With PBE+D3(BJ), we obtain for monoclinic Sb4S2TeSeI4 (space group Pm, monoclinic) (1/1 SL) an average distance d$_{avg}$ from Se to the 3 nearest atoms of 2.750 Å and an average distance d$_{avg}$ from Te to the 3 nearest atoms of 2.912 Å.
With DFT (r2SCAN), we obtain for Sn2Ge2S3Se4Te (space group P3m1) (2 + 2 superlattice) a DOS within ~0.4 eV of E$_{F}$ of 0.183 states/eV per atom.
With HSE03, we obtain for a two-dimensional crystal of SnZnSe$_{2}$ (two stacked monolayers, same orientation, selenium over hollow sites) a calculated band gap of 1.0 eV.
Calculations on a two-dimensional crystal of Ge$_{2}$SbBiSe$_{5}$ (two monolayers in the same orientation, selenium above antimony) with DFT (LDA) (remark: doubtful) yield an EA of 5.0 eV.
Calculations on a two-dimensional crystal of InGaS$_{2}$ (bilayer, one layer rotated by 180°, S directly above In) with PBE+D3(BJ) (remark: doubtful) yield an ionization potential of 6.3 eV.
Calculations on a two-dimensional crystal of tin disulfide (two monolayers in the same orientation, sulfur above tin) with DFT (LDA) yield an ionization potential of 6.9 eV.
With PBE0@PBE, we obtain for a two-dimensional crystal of Si$_{3}$H (bilayer, 180° twist, H on top of H) an EA of 3.1 eV.
Calculations on a two-dimensional crystal of InGaSSe (bilayer, one layer rotated by 180°, S directly above Ga) with PBE+D3(BJ) (remark: doubtful) yield an ionization potential of 5.3 eV.
With DFT (PBEsol), we obtain for CoNiSi$_{2}$Ge$_{2}$ (space group #166) (superlattice with a 4 + 4 repeat) a DOS within ~0.4 eV of E$_{F}$ of 0.268 states/eV per atom.
Calculations on a two-dimensional crystal of iron(II) bromide (bilayer, parallel stacking, Br above subsurface Br) with r2SCAN+rVV10 yield a DOS within ~0.2 eV of E$_{F}$ of 0.840 states/eV per atom, a spin polarization around the Fermi energy of -100 %, a maximum site-projected spin moment of 3.579 Bohr magnetons and a bilayer E$_{bind}$ per unit area of 0.210 J/m^2.
With DFT (LDA), we obtain for a two-dimensional crystal of tantalum disulfide (bilayer, 180° twist, S on top of S) a DOS within ~0.2 eV of E$_{F}$ of 0.759 states/eV per atom.
Calculations on tellurium trioxide (space group #167) with DFT (LDA) yield a calculated band gap of 1.3 eV. Measurements on it find a band gap of 3.25 eV (VF3-type rhombohedral (phase I, beta-TeO3), powder).
With DFT (PBE), we obtain for InAlN$_{2}$ (space group #26) an effective mass of electrons of 0.19 mₑ.
With DFT (PBE), we obtain for LaPd$_{2}$Ge$_{2}$ (space group #139) a volume of 20 Å³ per atom.
With AM05, we obtain for LaThAg$_{4}$ (space group #191) (superlattice with a 1 + 1 repeat) a volume of 23 Å³ per atom.
Calculations on Pb$_{2}$HfTiN$_{4}$ (space group #8) (superlattice with a 1 + 1 repeat) with DFT (r2SCAN) yield a hole effective mass m$_{h}$* harmonically averaged over directions of 0.786 mₑ.